Lattice constant c: theory against experiment

NiBr2 (R-3m). In the lab it is 18.34 Å (trigonal), 18.412 Å (single crystal, single-crystal X-ray diffraction), 18.3 Å (diffraction) and 18.28 Å (X-ray diffraction). Calculations give 18.34 Å with r²SCAN+rVV10, 18.14 Å with PBE+D3(BJ) and 18.14 Å with rev-vdW-DF2.

tetragonal Mn2As (P4/nmm). Experiment gives 6.28 Å (tetragonal Cu2Sb-type), 6.278 Å (Cu2Sb type), 6.25 Å (Cu2Sb type) and 6.27 Å (Cu2Sb type). Calculations give 6.32 Å with PBE.

Y2CoGa8 (P4/mmm). Measurements give 11.053 Å (tetragonal Ho2CoGa8 type, powder XRD). Calculations give 11.15 Å with PBE, 10.86 Å with LDA and 11.06 Å with r2SCAN.

Rb2HgF4 (I4/mmm). Experiment gives 13.757 Å (single crystal, single-crystal diffraction). Calculations give 13.61 Å with PBEsol and 13.76 Å with r2SCAN.

Cu4TlS3 (P4/mmm). Measurements give 9.325 Å (300 K, powder X-ray diffraction). Calculations give 9.298 Å with PBEsol and 9.409 Å with r2SCAN.

CeRh2Ge2 (I4/mmm). Measurements give 10.438 Å (CeAl2Ga2 type) and 10.468 Å (ThCr2Si2 type). Calculations give 10.36 Å with PBEsol.

Zn4ScGaO7 (P63/mmc). Measurements give 32.89 Å ((1,4)-type). Calculations give 32.79 Å with PBEsol.

ThGa2 (I41/amd). Experiment gives 14.69 Å (ThSi2 type). Calculations give 14.61 Å with r2SCAN.

NaN3 (R-3m). Measurements give 15.214 Å (F5_1, trigonal). Calculations give 15.27 Å with r2SCAN, 15.21 Å with HSE06 and 15.26 Å with PBEsol.

SrGeTeO6 (P312). In the lab it is 5.404 Å (diffraction) and 5.404 Å (X-ray diffraction). Calculations give 5.451 Å with HSE06 and 5.44 Å with r2SCAN.

Ti2GeC MAX phase (P63/mmc). Measurements give 12.93 Å (powder). Calculations give 12.77 Å with LDA, 12.88 Å with MS2, 13 Å with PBE, 12.94 Å with HSE06, 12.9 Å with r2SCAN, 12.89 Å with vdW-DF3-opt2, 12.88 Å with PBEsol and 12.96 Å with PBE0.

chalcopyrite CuAlS2 (I-42d). Measurements give 10.44 Å (chalcopyrite, 298 K), 10.42 Å (chalcopyrite), 10.444 Å (chalcopyrite) and 10.43 Å (chalcopyrite, 298 K). Calculations give 10.48 Å with PBE0, 10.48 Å with MS2, 10.48 Å with HSE06, 10.46 Å with PBEsol, 10.55 Å with PBE, 10.51 Å with optB86b-vdW, 10.49 Å with revTPSS and 10.47 Å with r2SCAN.